compound & space group & system & theory & remark & result & measured \\
\hline
Ba$_{2}$PbHf$_{3}$O$_{9}$ & P4/mmm & (110) biaxial strain, ε = +1.5% & PBE & - & strain normal to the (110) plane -1.008 % & - \\
VW$_{2}$CN$_{2}$ & Cm & (010) biaxial strain, ε = +1.5% & PET-MAD-S 1.6 (machine-learned potential) & - & volume 10.0 Å³/atom & - \\
3C-SiC & F-43m & -3% uniaxial strain along [110] & PBE & - & density 3.241 g/cm³; mean distance to the nearest neighbour 1.873 Å; shortest distance from C to its first shell of neighbours 1.873 Å; longest distance from C to its first shell of neighbours 1.893 Å; mean transverse strain 0.425 % & unstrained SiC (3C, F-43m): density = 3.2 g/cm³ (300 K) \\
Sr$_{2}$F$_{3}$Cl & R3m & - & SevenNet-0 (machine-learned potential) & - & elastic constant C44 15.96 GPa; Poisson's ratio (Hill average) 0.297; longitudinal speed of sound in a polycrystal 4.370 km/s; transverse speed of sound in a polycrystal 2.349 km/s; elastic Debye temperature 284.8 K & - \\
Rb$_{2}$HfClI$_{5}$ & I4mm & at 2 GPa & RPBE & - & calculated smallest direct gap 1.828 eV & - \\
Pb6SiO8 & P63mc & - & PBEsol & doubtful & hole mass (harmonic mean over directions) 2.559 m_e & - \\
La$_{2}$TeI$_{2}$ & - & ultrathin sheet & LDA & - & density of states within about 0.2 eV of the Fermi level 0.480 states/eV per atom & - \\
SnSb7 & R3m & +1% uniaxial strain along [11-20] & PBE & - & lattice constant c 11.59 Å; density 6.365 g/cm³; mean distance to the nearest neighbour 2.938 Å; shortest distance from Sb to its first shell of neighbours 2.922 Å; longest distance from Sb to its first shell of neighbours 3.451 Å; mean transverse strain -0.436 % & - \\
SnGeSi2O8 & Pm & - & PBEsol & - & hole mass (harmonic mean over directions) 1.370 m_e & - \\
ZrSi$_{3}$O$_{8}$ & P$\bar{4}$m2 & (001) biaxial strain, ε = -1.5% & PET-OMAD-S+D3(BJ) (machine-learned potential) & - & energy relative to the unstrained cell 2.672 meV/atom; mean in-plane stress, positive in tension -1.447 GPa & - \\
Ba3Zr2O7 & I4/mmm & +4.5% shear strain between [110] and [001] & PBEsol & - & calculated smallest direct gap 3.162 eV & - \\
Nb2WVO8 & C2/m & - & PBE & not the ground state & density of states within about 0.4 eV of the Fermi level 0.547 states/eV per atom; spin polarisation near the Fermi level 10.65 %; largest spin moment on one atom 1.470 μB & - \\
Co$_{2}$PdFe & P2$_{1}$/m & - & MACE-MPA-0 (machine-learned potential) & - & shear modulus (Hill average) 45.25 GPa; Young's modulus (Hill average) 124.1 GPa; Poisson's ratio (Hill average) 0.371; longitudinal speed of sound in a polycrystal 4.877 km/s; transverse speed of sound in a polycrystal 2.208 km/s; elastic Debye temperature 319.1 K & - \\
Bi$_{5}$SbTe$_{6}$ & P3m1 & - & GFN1-xTB (tight binding) & - & shear modulus (Hill average) 21.46 GPa; Young's modulus (Hill average) 57.85 GPa; elastic constant C11 99.32 GPa; elastic constant C12 37.33 GPa; elastic constant C13 54.56 GPa; elastic constant C33 78.23 GPa & - \\
Na$_{2}$CuP & Cmcm & +2.4% [100] uniaxial strain & PBEsol & - & mean electron mass 0.24 m_e & - \\
Sr$_{2}$PbNbO$_{6}$ & P4/mmm & - & PBEsol & - & lowest optical phonon at the zone centre (negative if imaginary) -197.5 cm⁻¹ & - \\
alpha-lithium oxide & - & at 12 GPa & HSE06@PBE & - & calculated band gap 6.91 eV & Li2O (Fm-3m) at ambient pressure: band gap = 8.0 eV (single crystal) \\
GeSi$_{3}$ & R3m & (0001) biaxial strain, ε = +3% & PBEsol & without LO-TO splitting & top optical phonon 471 cm-1 & Si0.75Ge0.25 (diamond-type random alloy, Fd-3m): highest zone-centre phonon = 502 cm⁻¹ (film, 300 K, Raman scattering) \\
Ga4AlAs5 & I-4 & - & PET-OMat-S (machine-learned potential) & - & shear modulus (Hill average) 39.13 GPa; Young's modulus (Hill average) 96.64 GPa; Poisson's ratio (Hill average) 0.235; Vickers hardness (empirical estimate) 5.908 GPa; longitudinal speed of sound in a polycrystal 4.874 km/s; transverse speed of sound in a polycrystal 2.869 km/s & - \\
AlH3 & Pnnm & -4.5% biaxial strain in the (010) plane, other dimensions held & PBEsol & - & mean distance to the nearest neighbour 1.681 Å; shortest distance from Al to its first shell of neighbours 1.647 Å; longest distance from Al to its first shell of neighbours 1.773 Å & - \\
TiRuO$_{4}$ & P2$_{1}$/c & - & r2SCAN & doubtful: it includes the strain energy of another functional's geometry & energy of formation -2.04 eV/atom & - \\
Au$_{2}$In$_{2}$SeS$_{3}$ & C2 & - & r2SCAN & - & mean distance from the Au site to its 4 nearest neighbours 2.709 Å & - \\
SnSiO$_{4}$ & Cmmm & (010) biaxial strain, ε = +2% & MACE-MPA-0 (machine-learned potential) & - & volume 10.6 Å³/atom & - \\
PbCd2ZnSe4 & P3m1 & at 6 GPa & PBE & - & change in volume -11.19 % & - \\